First-principles data

Compound	Space group	System	Theory	Remark	Result	experiment
L12-ordered Pd$_3$Ni	-	with the lattice vectors of Al$_3$Ni	LAK	-	DOS within ~0.2 eV of E$_F$ 1.196 states/eV per atom; spin polarization near the Fermi level -76.78 %; maximum local spin moment 1.125 μB	-
ordered ZnIn$_{0.5}$Al$_{1.5}$	Fmm2	-	DFT-PBEsol	-	DOS within ~0.2 eV of E$_F$ 0.382 states/eV per atom	-
SnCuO$_2$	P4mm	(001) biaxial strain, ε = -2.4%	r²SCAN+D3(BJ)	doubtful	DOS within ~0.2 eV of E$_F$ 0.227 states/eV per atom	-
TaSTe	R3m	-	r²SCAN+D3(BJ)	-	DOS within ~0.2 eV of E$_F$ 0.851 states/eV per atom; average v$_F$ 2.449 10⁵ m/s	-
Ni$_2$KSe$_2$	I4/mmm	1.5 GPa	DFT-r2SCAN	-	DOS within ~0.2 eV of E$_F$ 1.103 states/eV per atom	-
CoRh	P$\bar{3}$m1	-	PW91	-	DOS within ~0.2 eV of E$_F$ 1.417 states/eV per atom; spin polarization near the Fermi level -20.95 %; maximum local spin moment 1.703 μB	-
GeHg2SnO5	P3m1	-	r²SCAN+D3(BJ)	-	DOS within ~0.2 eV of E$_F$ 0.157 states/eV per atom	-
cubic FeLaO$_3$	-	2 GPa	revPBE	-	DOS within ~0.2 eV of E$_F$ 0.452 states/eV per atom; spin polarization near the Fermi level -52.62 %; maximum local spin moment 2.595 μB	FeLaO3 (Pnma) at ambient pressure: ordered moment = 4.4 μB (for Fe, 110 K, neutron powder diffraction)
WNbS$_4$	P$\bar{6}$m2	with the lattice vectors of NbWSe$_4$	LAK	-	DOS within ~0.2 eV of E$_F$ 0.517 states/eV per atom	-
Co$_2$RhIr	Cm	[010] axis strained uniaxially by -1%	optB86b-vdW	-	DOS within ~0.2 eV of E$_F$ 1.452 states/eV per atom; average v$_F$ 3.109 10⁵ m/s; spin polarization near the Fermi level -2.47 %; maximum local spin moment 1.033 μB	-
Si$_4$CGe$_3$	Amm2	-	revPBE	-	DOS within ~0.2 eV of E$_F$ 0.112 states/eV per atom	-
MnFeNi	Imm2	-1.2% biaxial strain in the (001) plane	DFT-PBEsol	doubtful: the average over energy may be far from the value at the Fermi level itself, and can even change the other way	DOS within ~0.2 eV of E$_F$ 1.457 states/eV per atom	-
TaVS5	Pmm2	+1.5% shear strain between [100] and [010]	r²SCAN+D3(BJ)-ATM	-	DOS within ~0.2 eV of E$_F$ 0.220 states/eV per atom	-
Sn$_2$Fe$_3$Ti$_3$	P$\bar{6}$m2	-	DFT-PBEsol	-	DOS within ~0.2 eV of E$_F$ 1.135 states/eV per atom; spin polarization near the Fermi level 4.43 %; maximum local spin moment 1.986 μB	-
NbPbO$_3$	Pm$\bar{3}$m	with the lattice vectors of CaNbO$_3$	DFT (LDA)	-	DOS within ~0.2 eV of E$_F$ 0.360 states/eV per atom	-
Al$_3$Cu$_2$Rh	Fmm2	-	DFT-PBEsol	-	DOS within ~0.2 eV of E$_F$ 0.381 states/eV per atom	-
BaPbGe2O6	P4/mmm	-	DFT-PBE	doubtful	DOS within ~0.2 eV of E$_F$ 0.032 states/eV per atom	-
SnTiSe$_4$	-	2D form	DFT (LDA)	doubtful	DOS within ~0.2 eV of E$_F$ 0.225 states/eV per atom	-
CuIn2	Amm2	-	DFT-PBE	-	DOS within ~0.2 eV of E$_F$ 0.397 states/eV per atom	-
zinc-blende MnN	F-43m	+2% biaxial strain in the (110) plane, other dimensions held	DFT-PBE	doubtful	DOS within ~0.2 eV of E$_F$ 0.596 states/eV per atom	-
SnAl$_2$SrO$_6$	P4/mmm	-	DFT-r2SCAN	-	DOS within ~0.2 eV of E$_F$ 0.222 states/eV per atom	-
Al$_2$Ga	I4/mmm	-	AM05	doubtful: the k-mesh, or the interpolation on it, may be too coarse	DOS within ~0.2 eV of E$_F$ 0.348 states/eV per atom; average v$_F$ 13.25 10⁵ m/s	-
BiZnCu$_6$	Pmm2	ε$_{biax}$ = +2% in the (010) plane, all other strains zero	DFT (LDA)	-	DOS within ~0.2 eV of E$_F$ 0.288 states/eV per atom	-
η-Fe$_2$C	-	(100) biaxial strain, ε = -1.5%	BLYP	-	DOS within ~0.2 eV of E$_F$ 0.832 states/eV per atom; spin polarization near the Fermi level -51.50 %; maximum local spin moment 1.492 μB	-